Compound  Symmetry  System  Theory  Result  measured
ordered Zr0.5Ti0.5S2  P-3m1  +1.2% (0001) biaxial strain  MACE-MPA-0+D3(BJ) (machine-learned potential)  volume 21 Å³/atom  -
ordered AlP0.75As0.25  R3m  +3% shear deformation between [0001] and [11-20]  GFN1-xTB (tight binding)  energy relative to the unstrained cell 1.840 meV/atom; shear stress 0.914 GPa  -
rock-salt VH  Fm-3m  -  PET-OMat-S (machine-learned potential)  volume 8 Å³/atom  -
ordered Mg0.75Zn0.25O  Pm-3m  +1.6% (001) biaxial strain  DFT (PBE)  volume 10 Å³/atom  -
β-V2Mn2O7  C2/m  -  DFT (PBEsol)  largest spin moment on one atom 3.700 μB  V2Mn2O7 (alpha, triclinic, P-1): ordered moment 5.19 μB (single crystal, for Mn, 4 K, single-crystal neutron diffraction refinement)
CaTi2GeO6  Fm-3m  on the lattice of CaTi2SnO6  DFT (PBEsol)  mean distance to the nearest neighbour 2.098 Å; mean distance from the Ge site to its 12 nearest neighbours 2.740 Å  -
As2AlB3N6  P3m1  at a pressure of 1 GPa  GFN1-xTB (tight binding)  density of states within about 0.4 eV of the Fermi level 0.221 states/eV per atom  -
ZnMnO2  Pmc21  -2% (001) biaxial strain  PET-OMat-S (machine-learned potential)  volume 13 Å³/atom  -